Benchmark for KMnF3 (I4/mcm)

Lattice constant a
- calculated, r2SCAN: 5.873 Å
- measured: 5.885 Å (tetragonal, below Tc1, 95 K)

Néel temperature
- calculated, r²SCAN+U: 81 K
- calculated, r²SCAN+U fit to orders, Monte Carlo: 80 K
- measured: 86.6 K (by photopyroelectric calorimetry, on a single crystal)

Lattice constant c
- calculated, r2SCAN: 8.396 Å
- measured: 8.376 Å (tetragonal, below Tc1, 95 K)